Calculated properties

At the HSE06 level, Cu7Fe [No. 139] shows a density of states within about 0.2 eV of the Fermi energy of 0.193 states/eV per atom, a spin polarization near the Fermi level of 8.86 % and a maximum local spin moment of 3.481 μB. At the PBEsol level, RhV3Hf2 [No. 166] shows a calculated bandgap of 0.00 eV. At the PET-OMat-S (machine-learned potential) level, Cd2BaK2Se4 [No. 12] shows an E_form of -1.14 eV atom⁻¹. At the r2SCAN level, CuPt4Ba2Ge3 [No. 115] (in the unit cell of Ba2Au4CuGe3) shows a mean nearest-neighbor separation of 2.774 Å and an average distance from the Pt site to its first coordination shell of 2.629 Å. At the r2SCAN level, AgLi3Sr4Te4F4 [No. 121] (under uniaxial strain of -3% in the [110] direction) shows a mean transverse strain ε_trans of 0.865 %. At the HSE06 level, Ga2CaSr2P4 [No. 1] (uniaxial [100] strain of +1.5%, laterally clamped) shows a calculated bandgap of 1.82 eV. According to LAK, V2TeSe6 [No. 162] (remark: doubtful: it includes the strain energy of another functional's geometry) has an E_form of -0.39 eV atom⁻¹. At the PET-OMat-S (machine-learned potential) level, Ni4PtCoPd6 [No. 38] shows a G_VRH of 67.62 GPa, a Young's modulus (Voigt–Reuss–Hill average) of 179.4 GPa, a νH of 0.326, a vL (polycrystal) of 4.780 km/s, a polycrystalline transverse sound velocity of 2.428 km/s and a Debye temperature (elastic) of 339.4 K. At the PBEsol+DMFT level, Pt2TiSe3Te3 [No. 157] (+2.4% equibiaxial strain in (0001)) shows a largest screened d-shell local moment in the paramagnetic phase of 0.040 μB, a largest instantaneous d-shell magnetic moment of 1.494 μB and a QP mass enhancement of 1.047. According to SevenNet-0+D3(BJ) (machine-learned potential), BiAs7O12 [No. 1] has a volume of 15.4 Å³/atom. At the r2SCAN+rVV10 level, beta-SnSe [Cmcm] (+2% uniaxial strain along [001], other dimensions held) shows a conduction-band effective mass of 0.20 m_e. In the lab, C10H8N6 (P21) at ambient pressure shows a volume of 9.85 Å³/atom (296 K, diffraction). According to PET-OMat-S+D3(BJ) (machine-learned potential), C10H8N6 [P21] (at 1.5 GPa) (remark: doubtful: it relaxed to a cell whose proportions differ from the given one's by over 8%) has a volume of 9.6 Å³/atom.